Benchmark for C4H8AgFN8 (P-1)

Volume
- lab: 10.10 Å³/atom (diffraction)
- calculated, r2SCAN+rVV10: 9.72 Å³/atom